Simulation summary

When O7Ru2Sr3 (I4/mmm) is measured, the volume is 12.96 Å³/atom (diffraction). When tetragonal O₇Ru₂Sr₃ is calculated with PBEsol, the volume is 12.9 Å^3/atom. Experiment gives unstrained GeTe (Fm-3m) a volume of 27.16 Å³/atom (diffraction). When α-GeTe in R3m, rhombohedral (+0.8% equibiaxial strain in (112̄0)) is calculated with PET-OMat-S (machine-learned potential), the volume is 28.7 Å^3/atom.